First-principles data

Compound; Space group; System; Method; Remark; Result; experiment
TiZrHfSiO₈; P2, monoclinic; -; r2SCAN; doubtful; average electron effective mass 1.17 m_0; -
NaLaTi2O6; P4/mmm; on the lattice of NaLaZr2O6; r2SCAN; -; "average nearest-neighbor distance ⟨dNN⟩ 2.214 Å; average Ti-site bond length (6 nearest neighbors) 2.067 Å"; -
SnSSe; P-3m1; -2.4% biaxial strain in the (0001) plane; PET-OMat-S+D3(BJ) (machine-learned potential); -; "elastic strain energy 12.38 meV per atom; mean in-plane stress σ∥ (positive = tensile) -3.432 GPa"; -
Ti₂HfSr₃O₉; P3̄m1, trigonal; +3% biaxial strain in (0001), no Poisson relaxation; PBEsol; -; "elastic strain energy 26.99 meV per atom; mean in-plane stress σ∥ (positive = tensile) 11.21 GPa"; -
Sb2GaAs3; I-4m2; on the lattice of In2GaAs3; LDA; -; N(E) within ~0.2 eV of EF 0.468 states/eV per atom; -
RuNiAgAl; F-43m; -; PBE; -; min. optical phonon freq. at Γ (imag. as negative) 155.3 cm⁻¹; -
AlPS2Te2; C2; -; PBE+D3(BJ); -; "a 8.372 Å; length of lattice vector b 9.481 Å; lattice parameter c 5.994 Å; ρ 3.670 g/cm³; average nearest-neighbor distance ⟨dNN⟩ 2.249 Å; lattice parameter β (conventional cell) 134.1 degrees"; -
SnSiO4; P21; on the lattice of GeSiO4; PBE; -; "average nearest-neighbor distance ⟨dNN⟩ 1.680 Å; average Sn-site bond length (4 nearest neighbors) 1.953 Å"; -
InPS₃; Immm, orthorhombic; -; GW (G0W0@PBEsol); -; calculated min. direct gap 2.818 eV; -
InH₂F; P4/mmm, tetragonal; -0.5% equibiaxial strain in (001); PBEsol; -; "N(E) within ~0.2 eV of EF 0.068 states/eV per atom; elastic strain energy 0.310 meV per atom; mean in-plane stress σ∥ (positive = tensile) -0.657 GPa"; -
Li2O; Fm-3m; -1.6% biaxial strain in the (111) plane; PBE; -; "elastic strain energy 2.393 meV per atom; mean in-plane stress σ∥ (positive = tensile) -2.979 GPa"; -
sinoite (disilicon dinitride oxide); -; -0.8% equibiaxial strain in (001); r2SCAN; -; average electron effective mass 0.46 m_0; -
TiHfN; Cmmm, orthorhombic; [100] axis strained by -1.5%, remaining dimensions unchanged; SCAN; -; N(E) within ~0.2 eV of EF 0.432 states/eV per atom; -
tetragonal hafnia; -; -; PBEsol; -; "ρ 10.69 g/cm³; average nearest-neighbor distance ⟨dNN⟩ 2.067 Å; a 3.565 Å; lattice parameter c 5.145 Å; minimum pair distance r_min around Hf sites 2.067 Å"; HfO2 (tetragonal, P42/nmc): density 10.01 g/cm³ (theoretical density)
Zr2CSn MAX phase; P63/mmc; +0.75% biaxial strain in the (0001) plane; SCAN; -; calculated band-gap energy 0.00 eV; -
cubic cesium silver indium chloride; -; -; MACE-MPA-0 (machine-learned potential); without LO-TO splitting; highest Γ-point phonon frequency 266 cm⁻¹; highest zone-centre phonon 298 cm⁻¹ (powder, Raman spectroscopy)
Rh₃MnB₂C₂; P6̄m2, hexagonal; [0001] axis strained by +2.4%, remaining dimensions unchanged; PW91; -; N(E) within ~0.2 eV of EF 0.303 states/eV per atom; -
Pd₂Pt₂GeSi₃; Pm, monoclinic; -; PBEsol; -; mean atomic volume 15.1 A^3/atom; -
Ge₃Sn₂C₃; P3m1, trigonal; uniaxial strain ε = +2.4% along [0001]; rev-vdW-DF2; -; "N(E) within ~0.2 eV of EF 0.321 states/eV per atom; elastic strain energy 2.472 meV per atom; uniaxial stress σ (positive in tension) 1.908 GPa"; -
Eu₃Ba₂Si₇; P6̄2m, hexagonal; -; PBE+U; -; net magnetic moment μ 0.00 Bohr magnetons per atom; -
ZnCdO₂; P3m1, trigonal; -0.5% equibiaxial strain in (0001); r2SCAN; -; "elastic strain energy 0.357 meV per atom; mean in-plane stress σ∥ (positive = tensile) -0.710 GPa"; -
Cu2ZnSnS4; I-42m; -0.8% uniaxial strain along [001]; PBEsol; -; mean atomic volume 19.5 A^3/atom; unstrained Cu2ZnSnS4 (I-4): volume 20.02 Å³/atom (293 K, diffraction)
In₅Y₃N₈; Cmm2, orthorhombic; +2.4% biaxial strain in (001), no Poisson relaxation; PBE; -; average electron effective mass 0.15 m_0; -
mercuric sulfide; P6₃mc, hexagonal; -; Stillinger-Weber (force field); without LO-TO splitting; highest Γ-point phonon frequency 349 cm⁻¹; HgS (P3121): highest zone-centre phonon 342 cm⁻¹ (Raman and infrared spectroscopy)